Simulation summary

crystal & symmetry & system & theory & remark & result & observed \\
\hline
Ga$_{3}$AlN$_{4}$ & R-3m, rhombohedral & under biaxial strain of +1.5% in the (0001) plane, other dimensions fixed & PET-OMat-S (machine-learned potential) & - & elastic strain energy 7.398 meV/atom; direction-averaged in-plane stress σ$_{ip}$ (positive for tension) 8.156 GPa & - \\
TiWO$_{5}$ & I4mm, tetragonal & - & optB88-vdW & - & cell volume per atom 18 Å^3/atom & - \\
TaNbC$_{2}$ & P-6m2, hexagonal & at a pressure of 3 GPa & PBEsol & - & calculated electronic band gap 0.0 eV & - \\
Bi$_{8}$Se$_{3}$S & P3m1, trigonal & +2.4% uniaxial deformation along [0001] & GFN1-xTB (tight binding) & doubtful: it relaxed to a cell whose proportions differ from the given one's by over 8% & elastic strain energy 1.235 meV/atom; axial stress under uniaxial loading (tensile positive) 0.696 GPa & - \\
Al$_{3}$PAs$_{2}$ & I-4m2, tetragonal & - & GW (G0W0 from PBEsol) & - & calculated electronic band gap 2.1 eV & - \\
Ga$_{2}$SeS & P-6m2, hexagonal & P-6m2 configuration, 0% heteroatomic pairs & PET-OMat-S+D3(BJ) (machine-learned potential) & - & cell volume per atom 23 Å^3/atom & - \\
Pb2CdS2Se & P3m1 & - & PBE & - & crystal density 7.213 g cm⁻³; mean nearest-neighbour distance 2.899 Å; a 4.176 Å; lattice parameter c 10.21 Å; mean distance between the cadmium site and the 6 closest atoms 2.841 Å & - \\
Zn$_{4}$Te$_{3}$S & Cm, monoclinic & - & PBEsol & - & distance from sulfur to the closest atom in its first coordination shell 2.366 Å; maximum first-shell S–neighbour separation r$_{max}$ 2.443 Å & - \\
FeNiGe$_{2}$ & Pmc2$_{1}$, orthorhombic & - & PBE & - & a 3.275 Å; cell length b 6.032 Å; lattice parameter c 5.514 Å; crystal density 7.922 g cm⁻³; mean nearest-neighbour distance 2.361 Å; distance from germanium to the closest atom in its first coordination shell 2.354 Å & - \\
Sn2S3Se & Pm & +3% biaxial strain in the (100) plane, other dimensions held & PBE+D3(BJ) & doubtful & directionally averaged hole effective mass (harmonic mean) 0.514 mₑ & - \\
cadmium(II) telluride & - & +0.5% uniaxial deformation along [111] & bond-order (force field) & without LO-TO splitting & highest phonon wavenumber at q = 0 (without LO–TO splitting) 184 cm^-1 & unstrained CdTe (F-43m): highest zone-centre phonon = 141 cm⁻¹ (Raman scattering) \\
ScIn$_{3}$O$_{6}$ & R3, rhombohedral & - & PBE & - & electron band mass 0.26 mₑ & - \\
SnSeS & - & two-dimensional (2D) nanosheet & RPBE & doubtful & CBM depth below vacuum 5.1 eV & - \\
TaHf3Si3Ge & Pm & - & vdW-DF-cx & doubtful: the cells may differ in a second way, such as a distortion that only some of them made, so their differences needn't come from the stated change & density of states within about 0.2 eV of the Fermi energy 0.391 states/eV per atom & - \\
BaCaTi$_{2}$O$_{6}$ & P4/mmm, tetragonal & - & PBEsol & - & electron band mass 0.55 mₑ & - \\
TiTaMo$_{4}$ & P2/m, monoclinic & (001) in-plane biaxial strain of +1.5% & r2SCAN & - & density of states within about 0.2 eV of the Fermi energy 0.774 states/eV per atom; elastic strain energy 6.799 meV/atom; direction-averaged in-plane stress σ$_{ip}$ (positive for tension) 4.776 GPa & - \\
NbMoS$_{4}$ & P-6m2, hexagonal & +1.5% uniaxial deformation along [11-20] & PBE+D2 & - & density of states within about 0.2 eV of the Fermi energy 0.435 states/eV per atom & - \\
TaNb$_{3}$P$_{4}$ & C2, monoclinic & (010) in-plane biaxial strain of +1.5% & PET-OMAD-S (machine-learned potential) & - & elastic strain energy 6.983 meV/atom; direction-averaged in-plane stress σ$_{ip}$ (positive for tension) 4.880 GPa & - \\
Mg2Cd2ZnHgTe6 & C2 & +0.5% biaxial strain in the (100) plane & r2SCAN & - & electron band mass 0.12 mₑ & - \\
GaTe & - & sheet, +2% biaxial strain in its plane & r2SCAN+rVV10 & - & E$_{vac}$ − E$_{VBM}$ 5.5 eV & - \\
HfVN$_{2}$ & P-6m2, hexagonal & - & PBE & - & density of states within about 0.2 eV of the Fermi energy 0.440 states/eV per atom & - \\
AlB3N4 & P-6m2 & at 8 GPa & PBE+D3(BJ) & - & calculated electronic band gap 3.3 eV & - \\
EuPbTi$_{2}$O$_{6}$ & I-42m, tetragonal & - & MACE-MPA-0 (machine-learned potential) & - & formation enthalpy -2.9 eV per atom & - \\
Ti2V2WMo & C2/m & - & PBE & - & cell volume per atom 16 Å^3/atom & - \\
CsRbClI & R3m, rhombohedral & - & PBE & - & calculated electronic band gap 3.8 eV & - \\
MgZn$_{7}$S$_{6}$Se$_{2}$ & P3m1, trigonal & (0001) in-plane biaxial strain of -1.5% & PBEsol & - & directionally averaged hole effective mass (harmonic mean) 0.390 mₑ; elastic strain energy 4.396 meV/atom; direction-averaged in-plane stress σ$_{ip}$ (positive for tension) -2.218 GPa & - \\
C16 Zr2Ni & I4/mcm & +2% biaxial strain in the (001) plane & PBE & - & a 6.630 Å; lattice parameter c 5.123 Å; crystal density 7.113 g cm⁻³; mean nearest-neighbour distance 2.717 Å; distance from zirconium to the closest atom in its first coordination shell 2.795 Å; maximum first-shell Zr–neighbour separation r$_{max}$ 3.514 Å & unstrained Zr2Ni (I4/mcm): density = 7.234 g/cm³ (single crystal, 293 K); unstrained Zr2Ni (tetragonal, I4/mcm): a = 6.425, c = 5.299 Å (X-ray diffraction) \\
L10 NiFe & P4/mmm & - & PBEsol & without LO-TO splitting & highest phonon wavenumber at q = 0 (without LO–TO splitting) 300 cm^-1 & - \\
boron monophosphide & P6$_{3}$/mmc, hexagonal & - & optB88-vdW & - & cell volume per atom 16 Å^3/atom & BP (F-43m): volume = 11.68 Å³/atom (diffraction) \\
Pb$_{2}$SeTe & R-3m, rhombohedral & (0001) in-plane biaxial strain of +1% & PET-MAD-S 1.6 (machine-learned potential) & - & frequency of the lowest Γ-point optical mode (negative values denote imaginary frequencies) 29.45 cm^-1 & - \\
PbSiGeC & R3m & - & PET-OMAD-S (machine-learned potential) & - & formation enthalpy 0.6 eV per atom & - \\
CaHfAu$_{2}$Sn$_{4}$ & P4/mmm, tetragonal & - & PBE & - & density of states within about 0.2 eV of the Fermi energy 0.483 states/eV per atom & - \\